DFT results

At the revPBE level, magnesium tin nitride (MgSnN2) [P-4m2] shows a theoretical smallest direct gap of 0.836 eV. In experiments on MgSnN2 (alloy, Fm-3m), the band gap is 2.3 eV.

According to r²SCAN+rVV10, Re2WTaTe8 (rhenium tungsten tantalum telluride) [Pm] has a volume of 26.3 Å³ per atom.

At the PBE+D3(BJ) level, Nb2S2SeTe [P3m1] (ordering with P3m1 symmetry, 23% of pairs unlike) shows a theoretical band gap of 0.00 eV.

At the PBEsol level, ordered Si0.5Ge0.5 [P3m1] shows a lattice constant a of 3.914 Å, a lattice constant c of 12.92 Å, a density of 3.903 g/cm³, a mean distance to the nearest neighbour of 2.394 Å and a shortest distance from Si to another atom of 2.370 Å.

According to PBE, SnReS2Se2 [P-6m2] (remark: doubtful: it includes the strain energy of another functional's geometry) has a formation energy of -0.02 eV per atom.

According to rev-vdW-DF2, ordered W0.5Mo0.5Te2 [P-6m2] (+1.5% (0001) biaxial strain) (remark: without LO-TO splitting) has a highest zone-center phonon frequency of 280 cm⁻¹.

At the PBEsol level, TiMoAlC (titanium molybdenum aluminum carbide) [P-3m1] (at 2 GPa) shows a lattice constant a of 3.008 Å, a lattice constant c of 13.40 Å, a density of 5.780 g/cm³, a mean distance to the nearest neighbour of 2.254 Å, a shortest distance from Ti to its first shell of neighbours of 2.081 Å and a longest distance from Ti to its first shell of neighbours of 2.081 Å.

According to PBEsol, NbAs [I41md] (+1% biaxial strain in the (110) plane) has a lattice constant a of 3.450 Å, a lattice constant c of 11.71 Å, a density of 7.996 g/cm³, a mean distance to the nearest neighbour of 2.606 Å, a shortest distance from Nb to its first shell of neighbours of 2.606 Å and a longest distance from Nb to its first shell of neighbours of 2.638 Å. When unstrained NbAs (I41md) is measured, a = 3.452, c = 11.68 Å (diffraction). When unstrained NbAs (tetragonal, I41md) is measured, the density is 7.93 g/cm³.

According to PBE, Mn3Fe3Sn2N2 (manganese iron tin nitride) [P-4m2] has a net magnetic moment of 1.10 μB per atom.

At the GW (G0W0@PBEsol) level, LiLaTi2O6 (lithium lanthanum titanium oxide) [P4/mmm] shows a theoretical smallest direct gap of 3.838 eV.

At the GFN1-xTB (tight binding) level, B2NAs [P-4m2] (-1% (110) biaxial strain) shows an energy relative to the unstrained cell of 2.706 meV/atom and a mean in-plane stress, positive in tension of -4.586 GPa.

According to PBEsol, In2MnSnTe4 [I-42m] (+0.8% biaxial strain in the (001) plane) has a lattice constant a of 8.340 Å, a lattice constant c of 6.763 Å, a density of 6.450 g/cm³, a mean distance to the nearest neighbour of 2.889 Å, a shortest distance from Mn to its first shell of neighbours of 2.707 Å and a longest distance from Mn to its first shell of neighbours of 2.707 Å.

According to MACE-MPA-0 (machine-learned potential), SnSiO4 [P2] (+2.4% biaxial strain in the (010) plane) has an energy relative to the unstrained cell of 3.910 meV/atom and a mean in-plane stress, positive in tension of 1.628 GPa.

According to PBEsol, FeNiB2 [Amm2] has a net magnetic moment of 0.23 μB per atom.

At the MACE-MPA-0 (machine-learned potential) level, BaMnPBi [I4/mmm] (uniaxial strain ε = -3% along [001]) (remark: not the ground state) shows an energy relative to the unstrained cell of 5.314 meV/atom and a uniaxial stress, positive in tension of -2.127 GPa.

At the MACE-MPA-0 (machine-learned potential) level, ordered Mg0.5Zn0.5O [P3m1] (+2% (11-20) biaxial strain) (remark: without LO-TO splitting) shows a highest zone-center phonon frequency of 493 cm⁻¹.

According to PBEsol, CuCrOS [Pm] (shear strain of +2.4% between the [010] and [100] directions) has a largest spin moment on one atom of 2.707 μB, an energy relative to the unstrained cell of 1.271 meV/atom and a shear stress of 1.349 GPa.

At the PBEsol level, ordered InP0.5As0.5 [P-4m2] (+1% (001) biaxial strain) shows a volume of 26.9 Å³ per atom.

According to r²SCAN, Cd2LiGe (cadmium lithium germanide) [F-43m] has a density of 6.482 g/cm³.

According to LDA, indium(III) iodide (InI3) [P21/c] (+3% (001) biaxial strain) has a volume of 39.4 Å³ per atom.

According to r²SCAN, Na3CrCo2O6 (sodium chromium cobalt oxide) [C2/m] has a largest spin moment on one atom of 2.850 μB.

According to r²SCAN, ordered Cd0.1Zn0.9 [Amm2] (+0.75% (001) biaxial strain) has a lattice constant a of 4.478 Å, a lattice constant b of 2.798 Å, a lattice constant c of 24.04 Å, a density of 7.727 g/cm³, a mean distance to the nearest neighbour of 2.705 Å and a shortest distance from Zn to its first shell of neighbours of 2.685 Å.

According to PET-OMat-S (machine-learned potential), pyrite copper disulfide (uniaxial strain ε = -3% along [111]) has an energy relative to the unstrained cell of 4.542 meV/atom and a uniaxial stress, positive in tension of -2.916 GPa.

At the PBE level, Ta3Nb4N7 (tantalum niobium nitride) [I4/mmm] shows a density of states within about 0.4 eV of the Fermi level of 0.459 states/eV per atom.